Experimentally, unstrained PbBr2 (Pnma) has an optical gap of 3.97 eV (8 K, polarized reflectance). According to GW (G₀W₀@PBE), orthorhombic PbBr₂ (lead dibromide) [Cmce, no. 64] (+3% biaxial strain in the (001) plane) has a calculated band gap of 3.59 eV. According to GGA-PBEsol, hexagonal Ru₂CoNi [P6̄m2, no. 187] (on the lattice of Ru2PtNi) has a resistivity times mean free path, ρλ (mean over directions) of 6.779 10⁻¹⁶ Ω m², a resistivity times mean free path, ρλ (in the basal plane) of 5.604 10⁻¹⁶ Ω m² and a resistivity times mean free path, ρλ (along c) of 11.67 10⁻¹⁶ Ω m². According to revTPSS, WVO4 [Cmmm] has a density of states within about 0.2 eV of the Fermi level of 0.337 states/eV per atom, a spin polarisation near the Fermi level of 60.20 % and a largest spin moment on one atom of 1.701 μB. According to PBE+D3(BJ), trigonal Pt₄SSe₅Te₂ [P3m1, no. 156] has a lattice constant a of 3.826 Å, a lattice constant c of 19.25 Å, a density of 9.948 g/cm³ and a mean distance to the nearest neighbour of 2.551 Å. At the MACE-MPA-0 (machine-learned potential) level, orthorhombic HfWSi₄ [Cmmm, no. 65] (remark: without LO-TO splitting) shows a highest zone-center phonon of 353 cm-1. According to optB86b-vdW, SnGeSi2O8 [Cmm2] has an electron effective mass of 0.32 m_e. At the PET-MAD-S 1.6 (machine-learned potential) level, trigonal Pt₆GeSi₂ [P31m, no. 157] shows a volume of 15.2 Å³/atom. According to LDA, CuAu-ordered InGaSb₂ has a volume of 31.0 Å³/atom. According to MACE-MPA-0 (machine-learned potential), CaZn2 [P6/mmm] (-1% biaxial strain in the (0001) plane) has a volume of 21.9 Å³/atom. At the r²SCAN level, trigonal Al₂PAs [P3m1, no. 156] shows an elastic Debye temperature of 464.3 K. As measured, Sn (I41/amd) has a bulk modulus of 58.2 GPa (cast). According to GFN1-xTB (tight binding), hexagonal diamond elemental tin [P6₃/mmc, no. 194] has a bulk modulus of 58 GPa. According to GGA-PBEsol, orthorhombic BaSnZr₂O₆ [Pmm2, no. 25] (-1% biaxial strain in the (001) plane) has an energy relative to the unstrained cell of 2.047 meV/atom and a mean in-plane stress, positive in tension of -2.213 GPa. At the HSE03 level, a freestanding sheet of GeSSe (on the lattice of PtSSe) (remark: doubtful) shows an electron affinity of 5.93 eV. At the GGA-PBEsol level, VGe2Sb [R3m] (+0.8% biaxial strain in the (0001) plane) shows a calculated band gap of 0.00 eV. At the GGA-PBEsol level, rhombohedral Mg₆WTeO₁₂ [R3̄, no. 148] (on the lattice of Mg6TeSeO12) shows a calculated band gap of 3.47 eV. At the GGA-PBEsol level, a sheet of Sn2SeTe shows a lattice constant a of 4.354 Å, a lattice constant b of 8.680 Å, a mean distance to the nearest neighbour of 2.786 Å and a height between the outermost atoms of 3.206 Å.